First-principles data

Task: estimate the r²SCAN result for IrSi2 [I4/mcm, no. 140].
Answer: V/N 14.3 Å³/atom

Task: estimate the HSE06 result for W4NiGaC2 [P-6m2, no. 187].
Answer: V/N 12.8 Å³/atom

Task: estimate the PBEsol result for Mg2NiO3 [Immm] (-1.5% uniaxial strain along [100]).
Answer: V/N 9.1 Å³/atom

Q: What does MS-B86bl give for RhIr2Mg3 [P4/mmm, no. 123]?
A: The V/N is 14.9 Å³/atom.

Q: What does B3PW91 give for stannite Cu2CdGeSe4 [I-42m, no. 121]?
A: The V/N is 23.6 Å³/atom.

Q: What does MACE-MPA-0 (machine-learned potential) give for GaAl3P2Bi2 [R3m]?
A: The V/N is 26.3 Å³/atom.

Task: estimate the PET-OMAD-S (machine-learned potential) result for body-centered cubic Li.
Answer: V/N 20.2 Å³/atom
Experimentally, it has a volume of 21.05 Å³/atom (20 K, diffraction).

Q: What does vdW-DF-cx give for Al2Se2Te [I41md, no. 109] (at 8 GPa)?
A: The V/N is 23.3 Å³/atom.

Q: What does PET-OMAD-S (machine-learned potential) give for LaCuSn3 [I4mm, no. 107] (remark: doubtful: it relaxed to a cell whose proportions differ from the given one's by over 8%)?
A: The V/N is 24.4 Å³/atom.

Q: What does PBEsol give for Ca2La4CoNi3 [Cm, no. 8] (+1% equibiaxial strain in (001))?
A: The V/N is 25.3 Å³/atom.

Task: estimate the PBEsol result for Ir [I4/mmm].
Answer: V/N 14.5 Å³/atom
In experiments on Ir (Fm-3m), the volume is 14.15 Å³/atom (diffraction).

Q: What does r²SCAN give for TiAlNb2O8 [C222]?
A: The V/N is 11.8 Å³/atom.

Task: estimate the r²SCAN result for SrMgAgSn2 [F222, no. 22].
Answer: V/N 26.5 Å³/atom

Q: What does HSE06 give for MgCoGe [P4/nmm, no. 129]?
A: The V/N is 15.2 Å³/atom.

Q: What does r²SCAN give for chalcopyrite CuGaS2 (-0.75% equibiaxial strain in (001))?
A: The V/N is 18.5 Å³/atom.
When unstrained CuGaS2 (I-42d) is measured, the volume is 18.72 Å³/atom (diffraction).

Q: What does HISS give for NbCoMo4 [Cmm2, no. 35] (+2.4% equibiaxial strain in (001))?
A: The V/N is 15.1 Å³/atom.